Calculated properties

[DFT (r2SCAN)] FeLaO3 perovskite [Pnma]: volume = 12.1 Å³/atom; vs observed: volume 12.10 Å³/atom (50 K, diffraction)
[r²SCAN0] hexagonal close-packed Mg: bulk modulus = 40 GPa; vs observed: bulk modulus 36.9 GPa
[HSEsol] CaC2-type BaC2: calculated least direct gap = 3.29 eV
[r²SCANh] δ′-Al3Li: elastic constant C33 = 152 GPa, elastic constant C44 = 41.4 GPa, elastic constant C66 = 41.4 GPa
[r²SCANh] SrCu2O2 [I41/amd]: volume = 14.6 Å³/atom
[hybrid DFT (HSE06)] Cs3I9Sb2 [P-3m1]: calculated band gap = 2.04 eV; vs observed: band gap 2.05 eV (layered perovskite)
[AM05] paraelectric CsH2O4P: volume = 15.1 Å³/atom; vs observed: volume 14.67 Å³/atom (diffraction)
[MACE-MPA-0 (a learned potential that was trained on PBE), at its own relaxed structure and not DFT's] α-GeSe [Pnma]: volume = 24.4 Å³/atom; vs observed: volume 22.91 Å³/atom (diffraction)